Computed values

formula; symmetry; method; remark; result; observed
double perovskite Ba2ErNbO6; -; r²SCAN; has imaginary modes; "ion-clamped dielectric constant 4.44; refractive index 2.11; optical anisotropy Δn 0.000; reflectivity below the band gap 0.127; electronic part of the polarisability (αel) 19.0 Å³ per formula unit; max. polar LO freq. 701 cm^-1"; -
olivine-type Mg2GeS4; -; HSE06; -; "ion-clamped dielectric constant 4.81; refractive index 2.19; optical anisotropy Δn 0.135; reflectivity below the band gap 0.140; electronic part of the polarisability (αel) 19.3 Å³ per formula unit"; -
Cs3MgH5; I4/mcm; r²SCAN; -; "ion-clamped dielectric constant 2.91; ionic dielectric constant ε_ion 5.75; refractive index 1.70; optical anisotropy Δn 0.008; reflectivity below the band gap 0.068; electronic part of the polarisability (αel) 20.5 Å³ per formula unit"; -
2H-CuAlO2; P63/mmc; r²SCAN; -; "ion-clamped dielectric constant 5.25; ionic dielectric constant ε_ion 3.79; refractive index 2.29; optical anisotropy Δn 0.359; reflectivity below the band gap 0.154; electronic part of the polarisability (αel) 5.54 Å³ per formula unit"; CuAlO2 (R-3m): electronic permittivity 5.1 (single crystal, in the basal plane, fit to refractive-index dispersion from interference fringes)
LaTeF; P6_3/mmc; r²SCAN; -; "ion-clamped dielectric constant 7.09; ionic dielectric constant ε_ion 12.0; refractive index 2.66; optical anisotropy Δn 0.139; reflectivity below the band gap 0.206; electronic part of the polarisability (αel) 11.7 Å³ per formula unit"; -
CaNi2(AsO4)2; R-3; r²SCAN+U and HSE06; has imaginary modes; "ion-clamped dielectric constant 3.48; refractive index 1.87; optical anisotropy Δn 0.044; reflectivity below the band gap 0.091; electronic part of the polarisability (αel) 16.2 Å³ per formula unit; max. polar LO freq. 940 cm^-1"; -
PrInO3 perovskite; -; HSE06; -; "ion-clamped dielectric constant 4.20; refractive index 2.05; optical anisotropy Δn 0.043; reflectivity below the band gap 0.118; electronic part of the polarisability (αel) 8.55 Å³ per formula unit"; -
K5CuSb2; R-3m; r²SCAN and r²SCAN+rVV10; -; "ion-clamped dielectric constant 5.74; ionic dielectric constant ε_ion 6.36; refractive index 2.40; optical anisotropy Δn 0.420; reflectivity below the band gap 0.169; electronic part of the polarisability (αel) 40.9 Å³ per formula unit"; -
KMo2O2Cl7; C2/c; r²SCAN+U+rVV10 and HSE06; -; "ion-clamped dielectric constant 3.02; ionic dielectric constant ε_ion 1.52; refractive index 1.74; optical anisotropy Δn 0.161; reflectivity below the band gap 0.073; electronic part of the polarisability (αel) 28.7 Å³ per formula unit"; -
TbCuS2; P2_1/c; r²SCAN; -; "ion-clamped dielectric constant 8.51; ionic dielectric constant ε_ion 9.52; refractive index 2.92; optical anisotropy Δn 0.123; reflectivity below the band gap 0.240; electronic part of the polarisability (αel) 12.7 Å³ per formula unit"; -
BaMg5Sb4; P-3m1; r²SCAN and r²SCAN+rVV10; -; "ion-clamped dielectric constant 10.0; ionic dielectric constant ε_ion 11.0; refractive index 3.16; optical anisotropy Δn 0.113; reflectivity below the band gap 0.270; electronic part of the polarisability (αel) 51.9 Å³ per formula unit"; -
Na14Mn2O9; P-3; HSE06; -; "ion-clamped dielectric constant 2.82; refractive index 1.68; optical anisotropy Δn 0.000; reflectivity below the band gap 0.064; electronic part of the polarisability (αel) 31.8 Å³ per formula unit"; -
In7GaO12; C2/c; r²SCAN; -; "ion-clamped dielectric constant 4.30; ionic dielectric constant ε_ion 6.60; refractive index 2.07; optical anisotropy Δn 0.003; reflectivity below the band gap 0.122; electronic part of the polarisability (αel) 31.7 Å³ per formula unit"; -
BiMgF5; C2/c; HSE06; -; "ion-clamped dielectric constant 2.34; refractive index 1.53; optical anisotropy Δn 0.057; reflectivity below the band gap 0.044; electronic part of the polarisability (αel) 7.74 Å³ per formula unit"; -
NiSnO3; R-3; r²SCAN+U and HSE06; -; "ion-clamped dielectric constant 4.20; ionic dielectric constant ε_ion 5.83; refractive index 2.05; optical anisotropy Δn 0.035; reflectivity below the band gap 0.118; electronic part of the polarisability (αel) 6.88 Å³ per formula unit"; -
FeAs4; C222_1; r²SCAN; -; "ion-clamped dielectric constant 23.2; ionic dielectric constant ε_ion 7.72; refractive index 4.82; optical anisotropy Δn 0.168; reflectivity below the band gap 0.430; electronic part of the polarisability (αel) 18.4 Å³ per formula unit"; -
Ba3ZrS5; I4/mcm; r²SCAN and r²SCAN+rVV10; has imaginary modes; "ion-clamped dielectric constant 5.33; refractive index 2.31; optical anisotropy Δn 0.049; reflectivity below the band gap 0.157; electronic part of the polarisability (αel) 36.2 Å³ per formula unit; max. polar LO freq. 449 cm^-1"; -
ZrVO4; P2/c; r²SCAN+U and HSE06; -; "ion-clamped dielectric constant 5.53; ionic dielectric constant ε_ion 19.2; refractive index 2.35; optical anisotropy Δn 0.160; reflectivity below the band gap 0.163; electronic part of the polarisability (αel) 8.98 Å³ per formula unit"; -
CrON; C2/m; r²SCAN and PBEsol+U; -; "ion-clamped dielectric constant 18.0; ionic dielectric constant ε_ion 5.15; refractive index 4.24; optical anisotropy Δn 0.981; reflectivity below the band gap 0.382; electronic part of the polarisability (αel) 5.11 Å³ per formula unit"; -
YBiO3; C2/c; r²SCAN; -; "ion-clamped dielectric constant 4.42; ionic dielectric constant ε_ion 18.4; refractive index 2.10; optical anisotropy Δn 0.104; reflectivity below the band gap 0.126; electronic part of the polarisability (αel) 10.4 Å³ per formula unit"; -
CoV5O12; P1; r²SCAN+U and HSE06; -; "ion-clamped dielectric constant 7.11; ionic dielectric constant ε_ion 5.62; refractive index 2.67; optical anisotropy Δn 0.613; reflectivity below the band gap 0.206; electronic part of the polarisability (αel) 38.6 Å³ per formula unit"; -
LaZr3F15; R3m; HSE06; -; "ion-clamped dielectric constant 2.34; refractive index 1.53; optical anisotropy Δn 0.001; reflectivity below the band gap 0.044; electronic part of the polarisability (αel) 20.3 Å³ per formula unit"; -
wurtzite BP; -; HSE06; -; "ion-clamped dielectric constant 8.29; refractive index 2.88; optical anisotropy Δn 0.078; reflectivity below the band gap 0.235; electronic part of the polarisability (αel) 3.95 Å³ per formula unit"; "BP (zinc-blende, F-43m): electronic permittivity 8.2; BP (zincblende, F-43m): refractive index 3.1 (visible range)"
LaAuOTe; Cmme; r²SCAN; -; "ion-clamped dielectric constant 8.49; ionic dielectric constant ε_ion 9.91; refractive index 2.91; optical anisotropy Δn 0.254; reflectivity below the band gap 0.239; electronic part of the polarisability (αel) 15.8 Å³ per formula unit"; -
Ag2GeS3; Cmc2_1; r²SCAN; -; "ion-clamped dielectric constant 7.19; ionic dielectric constant ε_ion 3.14; refractive index 2.68; optical anisotropy Δn 0.144; reflectivity below the band gap 0.209; electronic part of the polarisability (αel) 21.6 Å³ per formula unit"; -
MgZn2S3; Imm2; r²SCAN; -; "ion-clamped dielectric constant 4.80; ionic dielectric constant ε_ion 2.95; refractive index 2.19; optical anisotropy Δn 0.019; reflectivity below the band gap 0.139; electronic part of the polarisability (αel) 16.5 Å³ per formula unit"; -
InPO4; Pnma; r²SCAN; -; "ion-clamped dielectric constant 3.02; ionic dielectric constant ε_ion 5.86; refractive index 1.74; optical anisotropy Δn 0.017; reflectivity below the band gap 0.073; electronic part of the polarisability (αel) 7.16 Å³ per formula unit"; InPO4 (orthorhombic, Cmcm): refractive index 1.618 (middle principal value)
Cu3MoO3F3; R3; r²SCAN; -; "ion-clamped dielectric constant 9.33; ionic dielectric constant ε_ion 7.92; refractive index 3.05; optical anisotropy Δn 0.950; reflectivity below the band gap 0.257; electronic part of the polarisability (αel) 21.0 Å³ per formula unit"; -
MgMnF4; P2_1/c; r²SCAN+U and HSE06; -; "ion-clamped dielectric constant 2.10; ionic dielectric constant ε_ion 4.38; refractive index 1.45; optical anisotropy Δn 0.024; reflectivity below the band gap 0.034; electronic part of the polarisability (αel) 4.61 Å³ per formula unit"; MgMnF4 (phase not stated): refractive index 1.42 (at 589 nm, middle principal value)
PbO; Pnma; r²SCAN and r²SCAN+rVV10; -; "ion-clamped dielectric constant 6.65; ionic dielectric constant ε_ion 28.1; refractive index 2.58; optical anisotropy Δn 0.234; reflectivity below the band gap 0.195; electronic part of the polarisability (αel) 5.86 Å³ per formula unit"; "PbO (litharge, P4/nmm): refractive index 2.61 (average index, visible); PbO (massicot, Pbcm): size of the birefringence 0.2"
Cs2Ag2TiS4; P4_2/mcm; HSE06; -; "ion-clamped dielectric constant 4.45; refractive index 2.11; optical anisotropy Δn 0.156; reflectivity below the band gap 0.127; electronic part of the polarisability (αel) 31.3 Å³ per formula unit"; -
SrCa2Se3; Immm; HSE06; -; "ion-clamped dielectric constant 4.89; refractive index 2.21; optical anisotropy Δn 0.001; reflectivity below the band gap 0.142; electronic part of the polarisability (αel) 22.1 Å³ per formula unit"; -